Calculated properties

compound & symmetry & system & measured & theory & volume [Å³/atom] \\
\hline
Co2MoNbS6 & P3m1 & - & - & r2SCAN+rVV10 & 17.1 \\
Cu2Mn4NRh2 & I4/mmm & - & - & r2SCAN meta-GGA & 12.4 \\
NiTeSe5 & P1 & - & - & r2SCAN+rVV10 & 26.2 \\
LiInF4 & I41/a & - & LiInF4 (Pbcn): volume = 11.54 Å³/atom (diffraction) & r2SCAN meta-GGA & 10.9 \\
Ga2Se5Ta & C2 & - & - & r2SCAN+rVV10 & 24.3 \\
NiGaO3 & P21/m & - & - & r2SCAN+U & 10.7 \\
As2Cu4P2Ti & I4/mmm & - & - & r2SCAN+rVV10 & 14.9 \\
ZnSiP2 & P-4m2 & no spin & - & r2SCAN+rVV10 & 18.7 \\
Au3F4IrO & P-1 & - & - & r2SCAN meta-GGA & 15.2 \\
Zr3N & Cmmm & - & - & r2SCAN meta-GGA & 18.2 \\
F6OSiTi & P2_1/c & - & - & r2SCAN+rVV10 & 11.6 \\
Mg2N3Nb & Fddd & - & - & r2SCAN meta-GGA & 10.4 \\